| crystal | symmetry | case | theory | remark | result | experiment |
|---|---|---|---|---|---|---|
| ZrS₂ | R-3m | -2% biaxial strain in the (0001) plane | rev-vdW-DF2 | - | average volume per atom 22 Å^3/atom | - |
| PdNiSi2 | Pmn21 | - | MACE-MPA-0 (machine-learned potential) | - | bulk modulus 159 GPa | - |
| BaCaOSe | P63mc | - | LC-ωPBE | - | C33 66.26 GPa; C44 25.84 GPa; ν (Hill average) 0.317; polycrystalline longitudinal sound velocity 4.256 km s⁻¹; transverse elastic wave velocity in the polycrystal 2.203 km s⁻¹; elastic-constant Debye temperature T_D 243.4 K | - |
| Li2Si | R-3m | - | HSE06 | - | average volume per atom 17 Å^3/atom | - |
| BaAuCuZn | R3m | - | HSEsol | - | density of states N(E) averaged over approximately E_F ± 0.2 eV 0.428 states/eV per atom; average band velocity magnitude at E_F 7.084 10⁵ m/s | - |
| SrIn4AgPd2 | Immm | - | r2SCAN+SOC | - | density of states N(E) averaged over approximately E_F ± 0.2 eV 0.369 states/eV per atom | - |
| Zr₃GeO₈ | I-42m | -1% biaxial strain in the (110) plane | r2SCAN | - | total (electronic + ionic) dielectric constant 23 | - |
| rock-salt ZrN | Fm-3m | -0.8% biaxial strain in the (111) plane | MACE-MPA-0 (machine-learned potential) | - | average volume per atom 12 Å^3/atom | unstrained ZrN (Fm-3m): volume = 11.99 Å³/atom (diffraction) |
| ZnS | P3m1 | -2% biaxial strain in the (11-20) plane | MACE-MPA-0 (machine-learned potential) | - | average volume per atom 20 Å^3/atom | unstrained ZnS (10-layer polytype, P63mc): volume = 19.76 Å³/atom (diffraction) |
| SrMg₃S₄ | Cmmm | - | PBEsol | - | average volume per atom 20 Å^3/atom | - |
| C₄Nb₇Mo | P3m1 | - | r2SCAN | - | computed electronic band gap 0.0 eV | - |
| Ag₅Zn | P-6m2 | - | r2SCAN | - | bulk resistivity × MFP, c direction 9.851 10⁻¹⁶ Ω m² | - |
| La₂InS₄Cl | C2/m | - | PBEsol | - | bulk modulus 70 GPa | - |
| MnNi3Ga2 | P-3m1 | -0.75% biaxial strain in the (0001) plane | HSE06 | doubtful | average volume per atom 12 Å^3/atom | - |
| Ca₅VO₆ | C2/m | -2% uniaxial strain along [010] | HSE06 | not the ground state | cell parameter a 5.795 Å; unit-cell edge length b 9.795 Å; unit-cell edge length c 5.786 Å; theoretical density 3.722 g/cm3; avg. NN distance r_NN 2.297 Å; d_min(V–first shell) 2.267 Å | - |
| 10H-SiC | P3m1 | - | r2SCAN | - | lowest zone-centre optic mode frequency (negative when imaginary) 93.99 1/cm; ε_∞ (isotropic average) 6.612; orientationally averaged refractive index in the long-wavelength limit 2.571; Δn (n_e − n_o) 0.043 | SiC (phase not stated): electronic permittivity = 6.7 (approximate), refractive index = 2.67 (at 589 nm), size of the birefringence = 0.043 (visible) |